DFT results

compound	symmetry	functional	remark	result	experiment
cubic intermetallic VMnCoGa	F$\bar{4}$3m	DFT (r2SCAN)	-	maximum on-site magnetic moment 2.23 μ_B; J$_s$ 0.00 T; unsigned degree of spin polarisation at E$_F$ 95 %	VMnCoGa (alloy, Fm-3m): saturation moment per atom 0.0925 μB (5 K, magnetization)
Zn3MnVN4	P31m	DFT (r2SCAN)	the magnetic order is undecided	maximum on-site magnetic moment 3.79 μ_B; J$_s$ 0.07 T; unsigned degree of spin polarisation at E$_F$ 100 %; energy of the lowest non-ferromagnetic order relative to the ferromagnetic state -149 meV per magnetic atom	-
trigonal PtWSe$_4$ (platinum tungsten selenide)	P$\bar{3}$m1	r2SCAN+rVV10	the magnetic order is undecided	maximum on-site magnetic moment 0.34 μ_B; J$_s$ 0.00 T; unsigned degree of spin polarisation at E$_F$ 0.00 %; energy of the lowest non-ferromagnetic order relative to the ferromagnetic state -2 meV per magnetic atom	-
Cu2O(SO4)	C2/c	hybrid DFT (HSE06)	-	maximum on-site magnetic moment 0.75 μ_B; J$_s$ 0.00 T; energy of the lowest non-ferromagnetic order relative to the ferromagnetic state -6 meV per magnetic atom	Cu2O(SO4) (monoclinic dolerophanite, C2/m): ordered moment 0.86 μB (for Cu, 1.5 K, neutron powder diffraction); CuS0.5O2.5 (alloy, C2/m): saturation moment per atom 0.0575 μB (along b, 1.5 K, neutron diffraction)
orthorhombic intermetallic MnGa	Pmma	DFT (r2SCAN)	-	maximum on-site magnetic moment 3.49 μ_B; J$_s$ 0.00 T; unsigned degree of spin polarisation at E$_F$ 0.00 %; energy of the lowest non-ferromagnetic order relative to the ferromagnetic state -75 meV per magnetic atom	MnGa (L1_0, P4/mmm): saturation magnetisation 0.78 T
monoclinic BiScIrO$_6$ (bismuth scandium iridium oxide)	P2$_1$/c	r2SCAN+rVV10	-	maximum on-site magnetic moment 0.89 μ_B; J$_s$ 0.00 T; energy of the lowest non-ferromagnetic order relative to the ferromagnetic state -156 meV per magnetic atom	-
orthorhombic LaMnFeGaGe	Imm2	DFT (r2SCAN)	-	maximum on-site magnetic moment 3.67 μ_B; J$_s$ 0.13 T; unsigned degree of spin polarisation at E$_F$ 36 %; energy of the lowest non-ferromagnetic order relative to the ferromagnetic state -85 meV per magnetic atom	-
monoclinic Ti$_3$Cu$_3$Sb$_4$ (titanium copper antimonide)	P2$_1$/c	r2SCAN+rVV10	the magnetic order is undecided	maximum on-site magnetic moment 0.26 μ_B; J$_s$ 0.00 T; unsigned degree of spin polarisation at E$_F$ 0.00 %; energy of the lowest non-ferromagnetic order relative to the ferromagnetic state -1 meV per magnetic atom	-
B-phase VO$_2$	-	r2SCAN+U	-	maximum on-site magnetic moment 1.06 μ_B; J$_s$ 0.34 T; unsigned degree of spin polarisation at E$_F$ 100 %; energy of the lowest non-ferromagnetic order relative to the ferromagnetic state 7 meV per magnetic atom	-
V2AsSe	P-6m2	r2SCAN+rVV10	-	maximum on-site magnetic moment 1.94 μ_B; J$_s$ 0.00 T; energy of the lowest non-ferromagnetic order relative to the ferromagnetic state -143 meV per magnetic atom	-
triclinic CoGeMo$_2$Se$_6$	P1	r2SCAN+rVV10	-	maximum on-site magnetic moment 2.06 μ_B; J$_s$ 0.00 T; energy of the lowest non-ferromagnetic order relative to the ferromagnetic state -179 meV per magnetic atom	-
tetragonal Ba$_2$P (barium phosphide)	I4/mmm	r2SCAN+rVV10	the magnetic order is undecided	maximum on-site magnetic moment 0.05 μ_B; J$_s$ 0.03 T; unsigned degree of spin polarisation at E$_F$ 6 %	-
cubic Au2ScRuO6	#201	DFT (r2SCAN)	-	maximum on-site magnetic moment 1.15 μ_B; J$_s$ 0.20 T; unsigned degree of spin polarisation at E$_F$ 100 %; energy of the lowest non-ferromagnetic order relative to the ferromagnetic state 29 meV per magnetic atom	-
Mo4RhB4	P-4m2	DFT (r2SCAN)	the magnetic order is undecided	maximum on-site magnetic moment 0.62 μ_B; J$_s$ 0.12 T; unsigned degree of spin polarisation at E$_F$ 7 %; energy of the lowest non-ferromagnetic order relative to the ferromagnetic state 1 meV per magnetic atom	-
hexagonal CoFe$_3$In$_3$HfO$_{12}$	P6$_3$mc	r2SCAN+U	the magnetic order is undecided	maximum on-site magnetic moment 3.83 μ_B; J$_s$ 0.00 T	-
tetragonal CuPdO$_2$ (copper palladium oxide)	I4$_1$/amd	r2SCAN+U	-	maximum on-site magnetic moment 0.63 μ_B; J$_s$ 0.00 T; energy of the lowest non-ferromagnetic order relative to the ferromagnetic state -25.7 meV per magnetic atom	-
hexagonal YFeO$_3$	P6$_3$cm	DFT (r2SCAN)	-	maximum on-site magnetic moment 3.70 μ_B; J$_s$ 0.00 T; energy of the lowest non-ferromagnetic order relative to the ferromagnetic state -204 meV per magnetic atom	YFeO3 (Pnma): saturation magnetisation 0.0105 T (orthoferrite, weak net moment)
Zr2GeO2	Amm2	DFT (r2SCAN)	the magnetic order is undecided	maximum on-site magnetic moment 0.20 μ_B; J$_s$ 0.04 T; unsigned degree of spin polarisation at E$_F$ 3 %; energy of the lowest non-ferromagnetic order relative to the ferromagnetic state -1 meV per magnetic atom	-
orthorhombic La$_3$Nb$_2$Ge$_2$ (lanthanum niobium germanide)	Cmmm	DFT (r2SCAN)	the magnetic order is undecided	maximum on-site magnetic moment 0.19 μ_B; J$_s$ 0.00 T; unsigned degree of spin polarisation at E$_F$ 0.00 %; energy of the lowest non-ferromagnetic order relative to the ferromagnetic state -1 meV per magnetic atom	-
tetragonal intermetallic TiMn$_2$	I4/mmm	DFT (r2SCAN)	-	maximum on-site magnetic moment 3.29 μ_B; J$_s$ 0.00 T; unsigned degree of spin polarisation at E$_F$ 0.00 %; energy of the lowest non-ferromagnetic order relative to the ferromagnetic state -120 meV per magnetic atom	-
Au2CmBr5	I41/amd	r2SCAN+rVV10	the magnetic order is undecided	maximum on-site magnetic moment 6.71 μ_B; J$_s$ 0.00 T; unsigned degree of spin polarisation at E$_F$ 0.00 %; energy of the lowest non-ferromagnetic order relative to the ferromagnetic state 0.0 meV per magnetic atom	-
TiV5Ga2	R3m	DFT (r2SCAN)	-	maximum on-site magnetic moment 1.97 μ_B; J$_s$ 0.09 T; unsigned degree of spin polarisation at E$_F$ 59 %	-
LiNi2O(PO4)	Cc	r2SCAN+U	-	maximum on-site magnetic moment 1.70 μ_B; J$_s$ 0.00 T; energy of the lowest non-ferromagnetic order relative to the ferromagnetic state -8 meV per magnetic atom	-
orthorhombic NH$_4$CuF$_3$	Fdd2	r2SCAN+U	-	maximum on-site magnetic moment 0.80 μ_B; J$_s$ 0.00 T; energy of the lowest non-ferromagnetic order relative to the ferromagnetic state -41 meV per magnetic atom	-
tetragonal intermetallic VCr$_3$Ni$_3$	I4mm	DFT (r2SCAN)	-	maximum on-site magnetic moment 2.69 μ_B; J$_s$ 0.05 T; unsigned degree of spin polarisation at E$_F$ 11 %; energy of the lowest non-ferromagnetic order relative to the ferromagnetic state -253 meV per magnetic atom	-
cubic V$_2$SiO$_4$	Fd$\bar{3}$m	r2SCANh	-	maximum on-site magnetic moment 2.13 μ_B; J$_s$ 0.00 T; energy of the lowest non-ferromagnetic order relative to the ferromagnetic state -385 meV per magnetic atom	-
orthorhombic La$_4$Zn$_5$P (lanthanum zinc phosphide)	Pmmn	DFT (r2SCAN)	the magnetic order is undecided	maximum on-site magnetic moment 0.21 μ_B; J$_s$ 0.09 T; unsigned degree of spin polarisation at E$_F$ 14 %	-
cubic intermetallic Zr$_2$FeZn	Fm$\bar{3}$m	DFT-PBEsol	-	maximum on-site magnetic moment 0.93 μ_B; J$_s$ 0.08 T; unsigned degree of spin polarisation at E$_F$ 24 %; energy of the lowest non-ferromagnetic order relative to the ferromagnetic state 6 meV per magnetic atom	-
tetragonal intermetallic Mn$_2$Ga	I4/mmm	DFT (r2SCAN)	-	maximum on-site magnetic moment 3.68 μ_B; J$_s$ 0.00 T; unsigned degree of spin polarisation at E$_F$ 0.00 %; energy of the lowest non-ferromagnetic order relative to the ferromagnetic state -23 meV per magnetic atom	Mn2Ga (phase not stated): saturation magnetisation 0.59 T (298 K)
orthorhombic Al$_2$VO$_4$ (aluminum vanadium oxide)	Pma2	r2SCAN+U	-	maximum on-site magnetic moment 2.10 μ_B; J$_s$ 0.00 T; energy of the lowest non-ferromagnetic order relative to the ferromagnetic state -254.8 meV per magnetic atom	-
cubic intermetallic Ti$_2$VFe	Fm$\bar{3}$m	DFT-PBEsol	-	maximum on-site magnetic moment 1.33 μ_B; J$_s$ 0.00 T; unsigned degree of spin polarisation at E$_F$ 0.00 %; energy of the lowest non-ferromagnetic order relative to the ferromagnetic state -33 meV per magnetic atom	-
cubic Co$_2$BeSi (cobalt beryllium silicide)	Fm$\bar{3}$m	DFT (r2SCAN)	-	maximum on-site magnetic moment 0.39 μ_B; J$_s$ 0.00 T; unsigned degree of spin polarisation at E$_F$ 0.00 %; energy of the lowest non-ferromagnetic order relative to the ferromagnetic state -10 meV per magnetic atom	-